formula	symmetry	case	method	remark	result	experiment
rhombohedral lead uranate	R-3m	-	DFT (r2SCAN)	-	D_calc 10.01 g/cm^3; formation energy with respect to competing phases 17 meV/atom; cohesive energy of the solid 5.93 eV per atom	-
tetragonal Pt2Be intermetallic	I4/mmm	(001) slab	DFT (PBE)	-	electron work function 5.37 eV	-
potarite (PdHg)	P4/mmm	-	DFT (PBE)	-	formation energy per atom -0.18 eV per atom	formation enthalpy = -11.3 kcal/mol
SrPrAl4	F-43m	interstitial H	DFT (r2SCAN)	4f moments left out	binding energy of a single interstitial H atom -0.04 eV; effective volume of one added hydrogen atom 3.5 Å3; M_tot(host cell + one H atom) − M_tot(host cell) 0.00 μ_B	-
tetragonal cesium tetrachloropalladate(II)	I4/mmm	compare: mixture	BEEF-vdW	relaxed again to a volume 12% larger than its try's	BEEF-vdW formation energy -1.556 eV per atom; BEEF-vdW ensemble standard deviation of the formation energy 0.136 eV per atom; spread of ΔE = E − E(competing-phase mixture) 64 meV/atom; ensemble probability of stability against decomposition into its competing phases 86 %	-
hexagonal cesium magnesium bromide	P6_3/mmc	-	r2SCAN+rVV10	-	magnetization M 0.00 Bohr magnetons per atom	-
aluminum-doped 4H-SiC with a doping concentration of 10^20.7 cm⁻³, grown at 2200 °C, an anion share of 1 and a hydrogen pressure of 10^−1 bar	-	-	HSE06 defect energies in mass action	hydrogen from H2 or its compound with the anion, whichever gives it the lower chemical potential	log10 of the hole concentration in cm⁻³ 20.36; dopant supersaturation 0.460 eV	-
tetragonal lithium metaborate	I-42d	-	DFT (r2SCAN)	-	B0 172 GPa	-
2H-tungsten diselenide	P6_3/mmc	-	r2SCAN+rVV10	-	formation energy per atom -0.61 eV per atom	formation enthalpy = -190.2 kJ/mol (298.15 K, third-law evaluation of vapour pressures at 1173-1423 K, uncertainty 10 kJ/mol, Knudsen effusion)
Rh grown at 0.5 ML/s on Rh(100) held at 600 K	-	-	DFT (PBE)	-	surface diffusion barrier on terraces 0.912 eV; step-down diffusion barrier 1.21 eV	-
monoclinic CsWO4H	P2_1	-	DFT (r2SCAN)	-	formation energy per atom -2.04 eV per atom	-
Be-ZIF (2-H, 4-H, 5-H)	-	-	our DFT code (PBE-D4)	-	bulk modulus K 11.8 GPa; Di 11.1 Å	-
orthorhombic La7Ac2In3N3 (lanthanum actinium indium nitride)	Cmmm	(010) slab	DFT (PBE)	-	surface energy 0.84 J/m²	-
trigonal Sc4Li3Po8	P-3m1	-	r2SCAN+rVV10	-	formation energy per atom -1.05 eV per atom	-
monoclinic Sr2Pd6Tl intermetallic	C2/m	-	DFT (r2SCAN)	-	calculated E_gap 0.00 eV	-
TlAlS2	C2/m	(010) surface	DFT (r2SCAN)	-	ionisation potential from a semi-local functional 5.11 eV; electron affinity χ from a semilocal functional 2.52 eV	-
cubic Nd6Cu16Al7 intermetallic	Fm-3m	-	DFT (r2SCAN)	4f levels left out	calculated E_gap 0.00 eV	-
Si: the Si(001) surface with 1 B and 1 C added, structure f75019	-	-	our DFT code (PBEsol)	-	net change in energy since the start 0.04 eV	-
orthorhombic Tm3Cu4Ga4 intermetallic	Immm	-	DFT (r2SCAN)	-	D_calc 9.10 g/cm^3; formation energy with respect to competing phases 41 meV/atom; DOS at EF 0.69 per eV per atom	-
orthorhombic TbNiHg intermetallic	Cmcm	-	DFT (PBEsol)	-	formation energy per atom -0.52 eV per atom	-
MoS2 doped to 10^19.78 cm⁻³ with niobium and grown at 400 °C with the anion chemical potential a fraction 0.3 of the way from the anion-poor to the anion-rich limit	-	-	our DFT code (r2SCAN)	an upper limit	compensating charge density (log10 of the value in cm⁻³) 12	-
orthorhombic sodium tungstate	Cmcm	-	DFT (r2SCAN)	-	formation energy per atom -2.29 eV per atom	Na2WO4 (Fd-3m): formation enthalpy = -1545 kJ/mol, or -2.287 eV/atom (reaction calorimetry)
nadorite (PbSbO2Cl)	-	-	a calculation of effective masses (r2SCAN on HSE06+D3's structure, without spin-orbit coupling)	-	mean hole effective mass mh* 1.47 mₑ; electron effective mass for density of states calculations 0.32 mₑ; m*e along the lightest axis 0.29 mₑ; largest principal value of the conduction-band effective mass tensor 0.37 mₑ; splitting between the lowest and next conduction bands at the conduction band minimum 0.61 eV; hole density-of-states effective mass 3.24 mₑ	-
trigonal KLi5Nb6O12 (potassium lithium niobium oxide)	P31m	-	DFT (r2SCAN)	-	magnetization M 0.00 Bohr magnetons per atom	-
triclinic Mn4Al11 intermetallic	P-1	-	DFT (r2SCAN)	-	atomic volume 14.2 A^3/atom	volume = 14.45 Å³/atom (diffraction)
GaP doped to 10^17.2 cm⁻³ with beryllium and grown at 800 °C with the anion chemical potential a fraction 0.35 of the way from the anion-poor to the anion-rich limit	-	-	HSE (33% exact exchange) defect energies in mass action	-	log10 of the hole concentration in cm⁻³ 17.17; dopant supersaturation -0.713 eV	-
triclinic ScZrF7 (scandium zirconium fluoride)	P1	-	DFT (r2SCAN)	-	magnetization M 0.00 Bohr magnetons per atom	-
knock-on displacement of Tl in GaAs at a strain of +1%	-	-	VASP (LDA)	-	displacement energy Ed 11.3 eV; critical electron energy for knock-on displacement 647 keV; Frenkel energy 5.00 eV; defect-pair relaxation volume V_rel -1.50 Å3	-
tetragonal RbInO4H4	I-4	-	DFT (r2SCAN)	-	D_calc 3.46 g/cm^3; formation energy with respect to competing phases 98 meV/atom; cohesive energy of the solid 3.69 eV per atom	-
tetragonal TiNb3Cu2 intermetallic	P4mm	-	DFT (r2SCAN)	-	magnetization M 0.00 Bohr magnetons per atom	-
tetragonal LiCuBr2 (lithium copper bromide)	I4_1/amd	-	r2SCAN+rVV10	-	D_calc 4.92 g/cm^3; formation energy with respect to competing phases 101 meV/atom; cohesive energy of the solid 3.12 eV per atom	-
K2CoIrS4	P2/m	-	r2SCAN+rVV10	-	atomic volume 19.2 A^3/atom	-